Simulation summary

[PBEsol] orthorhombic HfZrTiCN2 (Amm2) (remark: doubtful: it includes the strain energy of another functional's geometry): formation energy = -1.61 eV per atom
[PBEsol] trigonal CoCuAl3 (P3m1): formation energy = -0.40 eV per atom
[PBE] zircon-type cerium(IV) silicate: formation energy = -3.11 eV per atom; vs measured: formation enthalpy = -1972 kJ/mol, or -3.406 eV/atom (powder, 298 K, oxide melt solution calorimetry)
[LDA] monoclinic NbW3Se2S2Te4 (Pm) (remark: doubtful: it includes the strain energy of another functional's geometry): formation energy = -0.47 eV per atom